Computed values

1. In₄Al₂P₃As₃ (space group Cm): B3LYP theoretical electronic band gap 1.7 eV
2. InGa₅Al₂P₈ (space group I-4): HSE06@PBE theoretical electronic band gap 2.3 eV
3. In3GaTe4 (space group Pm), sheet, 3 layers: DFT (LDA) theoretical electronic band gap 0.6 eV
4. ordered Si₀.₅Ge₀.₅O₂ (space group P6₃): DFT-PBE theoretical electronic band gap 4.0 eV
5. brezinaite (Cr₃S₄) (space group C2/m), (001) surface, thickness t = 10.8 Å: PW91 theoretical electronic band gap 0.0 eV
6. Ag, (001) film, about 10 Å thick: DFT-PBEsol theoretical electronic band gap 0.0 eV
7. (110) TiNb₂CN₂ surface (space group I4mm), thickness t = 8.8 Å: rev-vdW-DF2 theoretical electronic band gap 0.0 eV
8. Al6As2PSb3 (space group Cm): hybrid DFT (HSE06) theoretical electronic band gap 1.2 eV
9. ordered CdTe₀.₇₅Se₀.₂₅ (space group P-43m): DFT-PBEsol theoretical electronic band gap 0.5 eV
10. MgZnO2 (space group Cmmm): r2SCAN0 theoretical electronic band gap 4.8 eV [experiment: Mg0.5Zn0.5O (alloy): band gap = 4.5 eV (film, metastable solid solution)]
11. WMoS2Se2 (space group Cm), sheet, 5 layers: HSE06@PBE theoretical electronic band gap 1.4 eV [experiment: WMoS2Se2 (alloy, P63/mmc): optical gap = 1.74 eV (nanostructure, UV-Vis absorbance)]
12. Sb₂Te₃ (antimony telluride) (space group R-3m): HSE06+D3(BJ) (remark: doubtful: the step to a band edge, which was taken from another method's bands, may not hold here) theoretical electronic band gap 0.0 eV [experiment: band gap = 0.3 eV (tetradymite, 298 K)]
13. TiSSe (space group P3m1), 2D form, thickness of 4 layers: DFT-PBEsol theoretical electronic band gap 0.0 eV
14. NaSbO₂ (sodium antimonite) (space group C2/c), (001) surface, thickness t = 8.7 Å: DFT (r2SCAN) theoretical electronic band gap 2.2 eV
15. AgCrS₂ (silver chromium disulfide) (space group R3m): DFT (LDA) theoretical electronic band gap 0.5 eV
16. AuAlTe₂ (space group P3m1): DFT (r2SCAN) theoretical electronic band gap 0.0 eV
17. (100) Si₃GeSn₂ surface (space group Imm2), hydrogen-terminated film, 8.2 Å thick: DFT-PBEsol theoretical electronic band gap 0.8 eV
18. LuNi₂B₂C (lutetium nickel borocarbide) (space group I4/mmm): DFT-PBE theoretical electronic band gap 0.0 eV [experiment: band gap = 0 eV (a metal, no gap)]
19. ordered Hg₀.₅Zn₀.₅S (space group P3m1): DFT-PBEsol theoretical electronic band gap 0.4 eV
20. InGaSe2 (space group Cm), sheet, 1 layer: r2SCAN+D3(BJ) theoretical electronic band gap 2.0 eV
21. AgPb₄ (space group Ccce): DFT-PBE theoretical electronic band gap 0.0 eV
22. (110) RuNiCu surface (space group I4mm), thickness t = 9.1 Å: DFT-PBE theoretical electronic band gap 0.0 eV
23. SnSO₄ (stannous sulfate) (space group Pnma): HSE06@PBE theoretical electronic band gap 5.1 eV
24. (010) Al₄P₂AsSb surface (space group Cm), thickness t = 6.1 Å: HSE06@PBE (remark: doubtful: the step to a band edge, which was taken from another method's bands, may not hold here) theoretical electronic band gap 0.8 eV
25. BAlN₂, (11-20) thin film, approximately 9 Å thick, indexed in the ordered unit cell, with Sc on the outermost Al sites: optB88-vdW theoretical electronic band gap 2.4 eV
26. ZrPI (space group P3m1): DFT (LDA) theoretical electronic band gap 1.3 eV
27. Sn2GeS2Se3Te, sheet: DFT-PBE theoretical electronic band gap 0.0 eV
28. BaCaZr₂O₆ (space group I-42m): PBE0@PBE theoretical electronic band gap 6.3 eV
29. (001) TiMoSi₄ surface (space group P2/c), thickness t = 5.9 Å: DFT-PBEsol theoretical electronic band gap 0.0 eV
30. Ga2AlP3 (space group I-4m2), (100) surface, 5.8 Å film: GLLB-SC theoretical electronic band gap 1.2 eV
31. (100) ordered InP₀.₅As₀.₅ surface (space group Pmn2₁), thickness t = 8.6 Å: r2SCAN+D3(BJ) theoretical electronic band gap 1.3 eV
32. GeSb2Se4 (space group R3m), sheet, 1 layer: DFT (LDA) (remark: doubtful: the gap is so narrow that the bands may be crossed or inverted) theoretical electronic band gap 0.0 eV